{"compound": "CuAu-ordered GaAlAs2", "space_group": "P-4m2", "method": "DFT (LDA)", "atomic volume [Å3/atom]": 22.6}
{"compound": "TiPtGe", "space_group": "P-62m", "method": "PET-MAD-S 1.6 (machine-learned potential)", "bulk elastic modulus [GPa]": 167}
{"compound": "Rb₂SnHg₂Te₄ (rubidium tin mercury telluride)", "space_group": "C2/m", "method": "PET-OMAD-S (machine-learned potential)", "bulk elastic modulus [GPa]": 19}
{"compound": "intermetallic ZrPdAuSn", "space_group": "F4̄3m", "method": "MS2", "calculated energy band gap [eV]": 0.00}
{"compound": "WTiSi₄ (tungsten titanium silicide)", "space_group": "P4/nmm", "method": "DFT (r2SCAN)", "density of states within about 0.4 eV of the Fermi energy [states/eV per atom]": 0.342}
{"compound": "CsKLuInCl₆", "space_group": "R3", "system": "on the lattice of CsKScInCl6", "method": "optB88-vdW", "calculated energy band gap [eV]": 3.31}
{"compound": "MgCaRh₂Ge₂ (magnesium calcium rhodium germanide)", "space_group": "P4mm", "method": "DFT (PBEsol)", "C33 [GPa]": 92.83, "C44 [GPa]": 28.70, "direction-averaged Drude plasma frequency [eV]": 3.677, "in-plane Drude plasma frequency [eV]": 3.679, "Drude plasma frequency for light polarized along c [eV]": 3.673, "orientation-averaged ρλ product [10⁻¹⁶ Ω m²]": 18.20}
{"compound": "Fe2P-type Pd₂Ge", "system": "+3.6% shear strain between [0001] and [11-20]", "method": "r2SCAN+D3(BJ)-ATM", "density of states within about 0.2 eV of the Fermi energy [states/eV per atom]": 0.235, "E_strain [meV per atom]": 5.190, "tangential stress [GPa]": 3.083}
{"compound": "KRhF₆ (potassium rhodium fluoride)", "space_group": "R3̄", "method": "r2SCAN+SOC", "net magnetic moment μ [Bohr magnetons per atom]": 0.25}
{"compound": "Sr₂MgN₆C₆O₆", "space_group": "R3̄", "method": "RS-DDH", "calculated energy band gap [eV]": 7.04}
{"compound": "ScVO4", "space_group": "Cmcm", "method": "DFT (r2SCAN)", "arithmetic mean of the Voigt and Reuss shear moduli [GPa]": 51.46, "Young's modulus (Voigt–Reuss–Hill average) [GPa]": 130.2, "relative energy vs. the I41/a polymorph [meV per atom]": -5.39, "ν (Hill average)": 0.265, "polycrystalline longitudinal sound velocity [km s⁻¹]": 6.903}
{"compound": "RbCaH2F", "space_group": "P4/mmm", "method": "DFT (PBEsol)", "remark": "without LO-TO splitting", "maximum zone-center phonon frequency (no LO-TO splitting) [cm⁻¹]": 1134}
{"compound": "TlSbF₄", "space_group": "C2", "system": "on the lattice of TlAsF4", "method": "HSE06+BSE", "exciton binding energy (lowest direct state) [eV]": 0.861, "spectral position of the lowest-energy bright exciton [eV]": 4.007, "RI at 589 nm (incl. excitons)": 2.009}
{"compound": "W2CoPt", "space_group": "Pmm2", "method": "BEEF-vdW", "density of states within about 0.2 eV of the Fermi energy [states/eV per atom]": 0.625, "average electron speed at the Fermi level [10⁵ m/s]": 4.231}
{"compound": "hexagonal GaS", "system": "+1% uniaxial strain along [11-20]", "method": "r2SCAN+D3(BJ)", "E_strain [meV per atom]": 0.744, "applied uniaxial stress (σ > 0 for tension) [GPa]": 1.100}
{"compound": "AgCu2Al", "space_group": "P4/mmm", "method": "DFT (LDA)", "remark": "doubtful: it relaxed to a cell whose proportions differ from the given one's by over 8%", "E_f [eV per atom]": -0.11}
{"compound": "intermetallic Ti₈Mo₂NiPt", "space_group": "I4/mmm", "method": "DFT (PBEsol)", "density of states within about 0.4 eV of the Fermi energy [states/eV per atom]": 1.279}
{"compound": "ZrNb2CN2", "space_group": "I4mm", "method": "hybrid DFT (HSE06)", "remark": "doubtful: it includes the strain energy of another functional's geometry", "E_f [eV per atom]": -1.20}
{"compound": "Au3Cu", "space_group": "Pm-3m", "system": "+1.2% shear strain between [110] and [001]", "method": "PET-OMat-S (machine-learned potential)", "E_strain [meV per atom]": 0.239, "tangential stress [GPa]": 0.386}
{"compound": "TiAlH₆ (titanium aluminum hydride)", "space_group": "R3̄", "method": "hybrid DFT (HSE06)", "remark": "doubtful: a missing or small moment may come from starting with too little spin, or none", "density of states within about 0.2 eV of the Fermi energy [states/eV per atom]": 0.280}
{"compound": "intermetallic ScCo₂Sn", "space_group": "Fm3̄m", "method": "DFT (r2SCAN)", "atomic volume [Å3/atom]": 14.7, "observed": "volume = 14.81 Å³/atom (diffraction)"}
{"compound": "intermetallic Ta₂Nb₃Mn", "space_group": "R3̄m", "method": "DFT (r2SCAN)", "atomic volume [Å3/atom]": 17.2}
{"compound": "L12 Fe₃Pt", "system": "+1.2% biaxial strain in the (110) plane", "method": "DFT (r2SCAN)", "remark": "without LO-TO splitting", "maximum zone-center phonon frequency (no LO-TO splitting) [cm⁻¹]": 284}
{"compound": "Ag₄Hg₂Si₂Te₅Se₃", "space_group": "P1", "method": "DFT (r2SCAN)", "atomic volume [Å3/atom]": 29.5}
{"compound": "Sn₂GeSiO₆", "space_group": "R3", "method": "hybrid DFT (HSE06)", "calculated energy band gap [eV]": 2.60}
{"compound": "intermetallic TaW₄Ti", "space_group": "Cmm2", "method": "MACE-MPA-0 (machine-learned potential)", "arithmetic mean of the Voigt and Reuss shear moduli [GPa]": 89.16, "Young's modulus (Voigt–Reuss–Hill average) [GPa]": 236.5, "ν (Hill average)": 0.326, "polycrystalline longitudinal sound velocity [km s⁻¹]": 4.624, "transverse elastic wave velocity in the polycrystal [km s⁻¹]": 2.349, "Debye characteristic temperature from elastic data [K]": 307.8}
{"compound": "Al₅P₂As₂Bi", "space_group": "R3m", "system": "-0.5% biaxial strain in the (0001) plane", "method": "PET-OMAD-S (machine-learned potential)", "frequency of the lowest Γ-point optical mode (negative values denote imaginary frequencies) [cm⁻¹]": 35.68}
{"compound": "intermetallic SrZn₅", "space_group": "P6/mmm", "method": "DFT (LDA)", "remark": "without LO-TO splitting", "maximum zone-center phonon frequency (no LO-TO splitting) [cm⁻¹]": 262}
{"compound": "CsAgI₂ (cesium silver iodide)", "space_group": "P4/nmm", "method": "PET-MAD-S 1.6 (machine-learned potential)", "bulk elastic modulus [GPa]": 12}
{"compound": "Ba₂SrAs₂ (barium strontium arsenide)", "space_group": "P3̄m1", "system": "+0.75% biaxial strain in the (0001) plane", "method": "PET-OMAD-S (machine-learned potential)", "frequency of the lowest Γ-point optical mode (negative values denote imaginary frequencies) [cm⁻¹]": 66.57}
{"compound": "Cu₃AsSe₄", "space_group": "P4̄3m", "method": "HSE12s", "calculated energy band gap [eV]": 0.00, "observed": "Cu3AsSe4 (I-42m): band gap = 0.88 eV (298 K)"}
{"compound": "SnGeO4", "space_group": "I41md", "method": "r2SCAN0", "mixing enthalpy with respect to P42/mnm GeO₂ and P42/mnm SnO₂ [meV per atom]": 54.30}